SrPdAl3 (I4mm) by mBEEF => D(E) averaged from about 0.2 eV below to about 0.2 eV above EF 0.412 states/eV per atom
Ag4SbSe4 (No. 12), (110) face, film thickness 7.4 Å by GGA-PBEsol => average nearest-neighbor distance ⟨dNN⟩ 2.546 Å, film thickness (nucleus to nucleus) 6.816 Å, minimum atomic pair distance r_min 2.472 Å
NaCuBrI (No. 156), (11-20) face, film thickness 6.5 Å by AM05 => valence band maximum below the vacuum level 5.19 eV
CdZn2O3 (No. 119), (100) face, film thickness 9.9 Å by WC => valence band maximum below the vacuum level 5.33 eV
CaLa2SnN (No. 10), P at the N position, substituted fraction x = 1/6 by GGA-PBEsol => D(E) averaged from about 0.4 eV below to about 0.4 eV above EF 0.512 states/eV per atom
Cd2Sn2As3Sb (No. 5), P at the As position (site 1 of 2), substituted fraction x = 1/12 by HSE => calculated occupied-unoccupied gap 0.182 eV
Mg2Ga (No. 189), (10-10) face, film thickness 18.7 Å by vdW-DF2 => D(E) averaged from about 0.2 eV below to about 0.2 eV above EF 0.408 states/eV per atom
InGaNAs (Cm) by WC => D(E) averaged from about 0.4 eV below to about 0.4 eV above EF 0.131 states/eV per atom
AgAlO2 (Pna21), Zn substituting for Al, 1 in 8 by GGA-PBEsol => substitutional energy 5.48 eV
MgZn3Se2Te2 (P3m1), Fe substituting for Zn (next to 1 Se and 3 Te), 1 in 12 by r²SCAN => a 4.204 Å, c 13.98 Å, avg. dopant–NN distance (4 neighbors) 2.573 Å, relative change in volume per atom -0.020 %
UReO6 (No. 123) by HISS (remark: doubtful: it includes the strain energy of another functional's geometry) => mixing energy relative to UO3 and ReO3 in the Pm-3m structure 178.1 meV atom⁻¹
WCoPt2 (No. 139), (100) face, film thickness 7.5 Å by r²SCAN => average nearest-neighbor distance ⟨dNN⟩ 2.626 Å, film thickness (nucleus to nucleus) 5.805 Å, minimum atomic pair distance r_min 2.601 Å
YTiCu2Pd4 (No. 25) by HSE12s => calculated electronic band gap 0.00 eV
Ni7Ru (P-6m2) by r²SCAN => crystal density 9.606 g/cc, average nearest-neighbor distance ⟨dNN⟩ 2.475 Å, a 5.002 Å, c 4.084 Å, average nearest-neighbor distance around Ru (CN = 12) 2.511 Å, average nearest-neighbor distance around Ni (CN = 12) 2.500 Å
ilmenite-type NaMnCl3 by r²SCAN => volume 23.2 Å³ per atom [lab value: volume = 23.36 Å³/atom (diffraction)]
AlGa3NPAs2 (No. 8) by GGA-PBEsol => polycrystalline shear wave velocity 3.283 km s⁻¹, Debye temperature from elastic wave velocities 410.2 K
BaZnO2 (No. 33), (010) face, film thickness 3.7 Å by GGA-PBEsol => calculated electronic band gap 2.24 eV
Ti3VGeSi7 (P2), neutral Si vacancy (site 6 of 7), 36-atom cell, from the pure elements by GGA-PBEsol => defect formation energy 2.52 eV
MgFe6P4 (No. 187), As at the P position (6-fold site), substituted fraction x = 1/12 by r²SCAN => a 6.544 Å, c 3.341 Å, avg. dopant–NN distance (6 neighbors) 2.327 Å, relative change in volume per atom 1.034 %
β-Nb2C, B at the C position (site 1 of 2), 16.7% B-doped by r2SCAN+rVV10 => D(E) averaged from about 0.4 eV below to about 0.4 eV above EF 0.497 states/eV per atom
La3YSb4 (No. 65), neutral vacancy on the Y sublattice, 32-atom host supercell, chemical potentials taken from the elemental phases by r²SCAN => defect formation energy 5.87 eV
Pt5Pd3 (P4/mmm), (110) surface, 5.9 Å film by optB88-vdW => electron work function 5.70 eV
Ca2Ta2O7 (No. 12), (110) face, film thickness 16.3 Å by MS2 (remark: doubtful: it includes the strain energy of another functional's geometry) => specific surface energy 0.80 J/m2
InSb3STe5 (No. 8), 2D form, 2-layer stack by HSE06+D3 => calculated direct gap Eg,dir 0.859 eV
Cd4HgS2Se3 (No. 8), neutral interstitial Se, 30-atom host supercell, chemical potentials taken from the elemental phases by GGA-PBEsol => defect formation energy 1.48 eV
SrHf15C16 (No. 229) by LDA => D(E) averaged from about 0.4 eV below to about 0.4 eV above EF 0.228 states/eV per atom
SnSi4C (No. 44), neutral vacancy on the Sn sublattice, supercell size: 30 atoms by r²SCAN => largest atomic shift in the host crystal 0.590 Å
K3NaFe2O8 (No. 164), Ru at the Fe position, substituted fraction x = 1/6 by DD-RSH-CAM => calculated occupied-unoccupied gap 3.736 eV, total spin magnetic moment of the cell 12 μ_B, maximum spin magnetic moment on a single atom 3.096 μ_B
stannite Cu2HgSiTe4 (No. 121), Au at the Hg position, substituted fraction x = 1/5 by AM05 => calculated occupied-unoccupied gap 0.000 eV
CaZrV2O8 (I-4m2), Ti substituting for V (site 1 of 2), 1 in 6 by HSE => substitutional energy 1.74 eV
vacancy-ordered double perovskite Cs2HfBr6 (No. 225) by r²SCAN => volume 36.7 Å³ per atom
Mg2CoBr6 (No. 162), 2D form, 1L nanosheet by HSEsol => calculated electronic band gap 3.71 eV